DFT results

HSEsol run on In2Ga2PAs3 (R3m), at 1 GPa finished: calculated VBM–CBM gap = 0.56 eV
HSE06 run on Hf1 Sc2 Te4 (Cmmm), (001) plane strained biaxially by +2% finished: calculated VBM–CBM gap = 0.00 eV
DD-RSH-CAM run on 1T-ZrS₂ finished: calculated VBM–CBM gap = 1.67 eV [observed: band gap 1.7 eV (1T)]
r²SCAN+SOC run on Si1 Zn1 (Pnma) finished: calculated VBM–CBM gap = 0.00 eV
HSE06 run on Cu1 Lu3 Sb2 Te2 (P4̄m2) finished: calculated VBM–CBM gap = 1.78 eV
HSE06 run on Al2 Ge1 Mg1 N4 (I4̄2m), (100) plane strained biaxially by +3% finished: calculated VBM–CBM gap = 4.31 eV
WC+SOC run on Cs2 I4 In1 Na1 (P2/m) finished: calculated VBM–CBM gap = 2.56 eV
BEEF-vdW run on Ba1 Li2 O2 (P3̄m1) finished: calculated VBM–CBM gap = 3.38 eV